First-principles data

GGA-PBE run on HfSTe, ultrathin sheet, +2.4% biaxial strain in its plane finished: min. optical phonon freq. at Γ (imag. as negative) = 86.37 cm^-1
GGA-PBE run on ordered Sn0.5Ge0.5O2 (Cmmm), +2.4% uniaxial strain along [010] finished: V/N = 11.4 Å^3/atom
r²SCAN run on CuGaSi (F-43m) (remark: doubtful) finished: N(E) within ~0.4 eV of EF = 0.247 states/eV per atom
HSE06@PBE run on InAlPAs (Pmm2), +1% uniaxial strain along [001] finished: calculated minimum direct energy gap = 1.776 eV
MACE-MPA-0 (machine-learned potential) run on TiNiSi4 (Amm2), at 2.5 GPa finished: V/N = 12.8 Å^3/atom
GGA-PBE run on TaSbO5 (Cmcm), at 6 GPa finished: unit-cell edge length a = 7.339 Å, lattice parameter b = 8.887 Å, lattice parameter c = 7.400 Å, density = 5.267 g/cm³, avg. NN distance rNN = 1.878 Å, minimum first-shell coordination distance d_min of Sb = 1.850 Å
r²SCAN run on RbLaOSe (Pmm2) finished: calculated bandgap energy = 1.49 eV
r²SCAN+SOC run on MgSiTe3, ultrathin sheet finished: N(E) within ~0.2 eV of EF = 0.376 states/eV per atom
r²SCAN run on WSi2 (P6/mmm) finished: N(E) within ~0.2 eV of EF = 0.411 states/eV per atom, mean Fermi velocity ⟨vF⟩ = 8.157 10⁵ m/s, ΔE (vs. P6222 phase) = 664.1 meV atom⁻¹
LDA (VWN) run on InSe, ultrathin sheet, +2% uniaxial strain along a shortest lattice vector finished: calculated minimum direct energy gap = 1.818 eV
GGA-PBE run on RuSi2 (Fm-3m) finished: V/N = 15.3 Å^3/atom
r²SCAN run on MnInFeO4 (Imma) finished: magnetic moment per atom = 0.00 μB/atom
RPBE run on Li2PdO2 (Immm), +3% biaxial strain in the (100) plane finished: E_strained − E_unstrained = 8.880 meV atom⁻¹, average in-plane stress (tensile positive) = 4.064 GPa
MACE-MPA-0 (machine-learned potential) run on ZrSiC2 (P6_3mc) finished: VRH shear modulus G = 34.41 GPa, aggregate Young's modulus Y (VRH) = 95.74 GPa, C11 = 202.7 GPa, C12 = 119.8 GPa, C13 = 113.5 GPa, C33 = 221.2 GPa
PET-OMAD-S (machine-learned potential) run on ordered Ge1.5Si1.5N4 (P-6) finished: V/N = 11.4 Å^3/atom
GGA-PBEsol run on Mn2Fe3Pt3 (Pmm2) (remark: doubtful) finished: N(E) within ~0.2 eV of EF = 1.031 states/eV per atom, spin polarisation of the electronic states near the Fermi level = 19.16 %, largest on-site spin moment = 2.665 Bohr magnetons
SevenNet-0 (machine-learned potential) run on Mg4GeSnO8 (P3m1) finished: min. optical phonon freq. at Γ (imag. as negative) = 72.75 cm^-1
PBE+D3(BJ) run on BiTeCl (P6_3mc) finished: min. optical phonon freq. at Γ (imag. as negative) = 20.48 cm^-1
PET-OMat-S (machine-learned potential) run on Na2Mn3VO8 (R-3m) finished: V/N = 11.8 Å^3/atom
GW (G₀W₀@PBEsol) run on RbSbF6 (R-3), +1.2% biaxial strain in the (10-10) plane finished: calculated bandgap energy = 9.49 eV
PET-OMat-S (machine-learned potential) run on Ag2PbHfS4 (C2/m) finished: E_f = -0.69 eV/atom
GGA-PBE run on ScAgO3 (P6_3cm) finished: E_f = -1.67 eV/atom
GGA-PBEsol run on SnO (Fm-3m) finished: VRH shear modulus G = 24.03 GPa, aggregate Young's modulus Y (VRH) = 67.04 GPa, Hill-averaged Poisson ratio = 0.395, polycrystalline longitudinal sound velocity = 4.447 km s⁻¹, speed of sound (shear waves, polycrystal) = 1.854 km s⁻¹, elastic-constant Debye temperature TD = 247.8 K; vs observed: SnO (P4/nmm): Debye temperature 335 K (polycrystal, from elastic constants, ultrasonic pulse-echo speeds of sound)
DFT-LDA run on TaOS (Cmmm), at 8 GPa finished: N(E) within ~0.2 eV of EF = 0.495 states/eV per atom